Compound; Space group; System; Theory; Result; experiment
CoPtAl2; P4/mmm; -; PBE; ΔE_f -0.76 eV per atom; -
zinc-blende iron mononitride; -; [110] axis strained uniaxially by -1.6%; PET-OMat-S (machine-learned potential); atomic volume 9.4 Å3/atom; unstrained FeN (F-43m): volume = 9.99 Å³/atom (diffraction)
zinc-blende gallium phosphide; F-43m; +2% equibiaxial strain in (110), other strain components zero; PBEsol; "hole eff. mass (directional harmonic avg.) 0.193 m_0; strain energy E_s 9.590 meV atom⁻¹; average in-plane stress (tensile positive) 3.848 GPa"; unstrained GaP (F-43m): hole mass = 0.5 m_e (mean value)
Cd2Sn3O8; C2/m; at the lattice parameters of Zn2Sn3O8; PBEsol; calculated direct gap E_g,dir 1.447 eV; -
PbRuN2; R3m; -; rev-vdW-DF2; calculated bandgap energy 0.00 eV; -
ordered Sn0.625Ge0.375O; Imm2; +2.25% (001) biaxial strain; HSE06@PBE; calculated direct gap E_g,dir 1.436 eV; -
ScIn3N4; Pm-3m; -3% biaxial strain in the (001) plane; HSE06; calculated direct gap E_g,dir 2.211 eV; -
CdFeOS; R3m; -; PBE; magnetic moment 0.94 μ_B/atom; -
TaWN2; P-6m2; -; PBE; atomic volume 10.7 Å3/atom; -
GeSe2O6; P21/c; -; PBE; atomic volume 14.0 Å3/atom; -
WSSe; R3m; at 3 GPa; vdW-DF-cx; atomic volume 17.9 Å3/atom; -
H12CrN4Cl2I; C2/m; -; PBE0; magnetic moment 0.15 μ_B/atom; -
rhombohedral barium titanate; -; +1.6% equibiaxial strain in (0001), other strain components zero; HSE06; calculated bandgap energy 4.16 eV; unstrained BaTiO3 (perovskite, P4mm): band gap = 3.3 eV (approximate)
ordered Mg0.5Zn0.5Te; R3m; -; PET-MAD-S 1.6 (machine-learned potential); "Hill shear modulus 17.38 GPa; VRH Young's modulus 45.52 GPa; elastic tensor component C11 67.14 GPa; elastic tensor component C12 26.82 GPa; elastic tensor component C13 23.90 GPa; elastic tensor component C33 75.25 GPa"; -
ZrRuN2; P4/mmm; on the lattice of ZrCrN2; PBE; "density of states N(E) averaged over approximately E_F ± 0.2 eV 0.720 states/eV per atom; average Fermi velocity 3.263 10⁵ m/s; spin polarization near the Fermi level -32.80 %; largest local spin magnetic moment μ_spin 0.453 Bohr magnetons"; -
zinc germanium nitride (ZnGeN2); R3m; strained +0.75% in shear between [11-20] and [1-100]; PBE; calculated bandgap energy 0.00 eV; unstrained ZnGeN2 (orthorhombic, Pna21): band gap = 3.3 eV (direct)
KNaH2Te2; Pm; [010] axis strained uniaxially by +3.6%; WC; atomic volume 26.2 Å3/atom; -
germanium dioxide (GeO2); C2221; -; PBE+D3(BJ); ΔE_f -1.46 eV per atom; GeO2 (phase not stated): formation enthalpy = -535 kJ/mol, or -1.85 eV/atom
tetragonal rutile tin dioxide; -; pressurized to 12 GPa; PBE; lowest zone-center optical phonon frequency (negative if imaginary) -63.79 cm⁻¹; -
Hf3TaNb2C6; P-3m1; -; PET-MAD-S 1.6 (machine-learned potential); ΔE_f -0.94 eV per atom; -
ordered W0.5Mo0.5Te2; -; free-standing 2D crystal; HSE03; E_vac − E_VBM 5.00 eV; -
ScSbTe3; -; free-standing 2D crystal; PBEsol; ΔE_f -0.62 eV per atom; -
magnesium metasilicate (MgSiO3); C2/m; [010] axis strained uniaxially by +2.25%; PBE; "strain energy E_s 4.836 meV atom⁻¹; uniaxial stress σ (positive in tension) 6.561 GPa"; -
Sr2HfZrO6; C2/m; -; MACE-MPA-0+D3(BJ) (machine-learned potential); lowest zone-center optical phonon frequency (negative if imaginary) 76.15 cm⁻¹; -